Computed values

barium thorium tin oxide BaThSnO (#129)
functional: r2SCAN+rVV10
surface energy of the most stable facet and termination: 0.37 J/m^2
WF of the most easily formed facet in its most stable termination: 2.59 eV

Sc8KSe6S6 (#164)
functional: r²SCAN
weighted surface energy of the Wulff shape: 0.26 J/m^2
surface area fraction of the dominant form on the equilibrium crystal shape: 62 %
Wulff shape flatness: 4.15
equilibrium crystal shape (ECS) elongation: 1
particle sphericity from the Wulff construction: 0.66
formation energy E_f of 5 nm NPs: -1.941 eV per atom

Zr3TiTe2 (P4mm), (001) surface
functional: optB86b-vdW
surface energy: 0.30 J/m^2

hafnium niobium telluride HfNb2Te9 (#11)
functional: optB86b-vdW
average volume per atom: 27.6 Å^3/atom

lutetium silver antimonide Lu5Ag2Sb (#140), neutral antimony monovacancy
functional: r2SCAN+rVV10
ΔM_tot per vacancy: 0.00 Bohr magnetons

YSb5O14 (#4)
functional: r²SCAN
ΔEf: -1.75 eV per atom

orthorhombic barium chloride (#62)
functional: r2SCAN+rVV10
average volume per atom: 28.9 Å^3/atom
measured: volume = 29.24 Å³/atom (diffraction)

copper(II) molybdate-III
functional: r²SCAN
average volume per atom: 11.1 Å^3/atom
measured: volume = 11.13 Å³/atom (diffraction)